First-principles data

PbCo4U (space group F-43m) by LDA → cell volume per atom 13.4 Å³ per atom
RuO4 (space group C2/c), +2% biaxial strain in the (001) plane by r2SCAN+rVV10 → cell volume per atom 14.6 Å³ per atom
Co2Cs2Si2O7 (space group Pnn2) by PBE+U → cell volume per atom 18.8 Å³ per atom
In2Al4N3P3 (space group P3m1) by N12 → cell volume per atom 16.2 Å³ per atom
Ru2Hf2SiGe3 (space group Amm2) by PBEsol → cell volume per atom 15.8 Å³ per atom
Co6Hf4ZnMg3 (space group Pm) by PBEsol → cell volume per atom 15.4 Å³ per atom
Mo4Ta2C3 (space group Cm) by PET-OMat-S (machine-learned potential) → cell volume per atom 13.0 Å³ per atom
Mn4TaTi3 (space group Pmmm) by r2SCAN → cell volume per atom 13.3 Å³ per atom
Lu3O (space group P63/mcm) by HSE06 → cell volume per atom 22.1 Å³ per atom
CsNa5As2 (space group Immm) by r2SCAN → cell volume per atom 33.2 Å³ per atom
ordered Hf0.75Ti0.25P (space group P2/c) by PBEsol → cell volume per atom 16.8 Å³ per atom
WO3 (space group P-421m) by PBEsol → cell volume per atom 14.0 Å³ per atom; vs lab value: WO3 (P21/c): volume 13.24 Å³/atom (diffraction)
AuV (space group P4/mmm) by r2SCAN → cell volume per atom 15.2 Å³ per atom
Pd2Zn3 (space group P-3m1), +2% biaxial strain in the (0001) plane by SevenNet-0 (machine-learned potential) → cell volume per atom 17.0 Å³ per atom
Pt2In (space group P63/mmc) by r2SCAN → cell volume per atom 16.9 Å³ per atom
21H-SiC (space group P3m1), +1.5% isotropic strain within the (0001) plane by PET-OMAD-S (machine-learned potential) → cell volume per atom 10.6 Å³ per atom; vs lab value: unstrained SiC (R3m): volume 10.35 Å³/atom (diffraction)
HfTi3O8 (space group Cm), +1% biaxial strain in the (100) plane by PBEsol → cell volume per atom 12.1 Å³ per atom
Zn4Pt4RhIr3Mg4 (space group P-43m) by PBEsol → cell volume per atom 14.1 Å³ per atom
GaNa2H5 (space group P4/mmm) by PBEsol → cell volume per atom 12.1 Å³ per atom
Al5Ni2Hf (space group I4/mmm), -4.5% isotropic strain within the (001) plane by vdW-DF3-opt1 → cell volume per atom 13.6 Å³ per atom
W3Al (space group Immm) by r2SCAN → cell volume per atom 15.6 Å³ per atom
MgZr4N5 (space group Immm) by r2SCAN+SOC → cell volume per atom 11.8 Å³ per atom
Co3PtCu (space group R3m), at 10 GPa by r2SCAN → cell volume per atom 11.7 Å³ per atom
Bi2InTe4 (space group Pbam) by PBEsol → cell volume per atom 32.1 Å³ per atom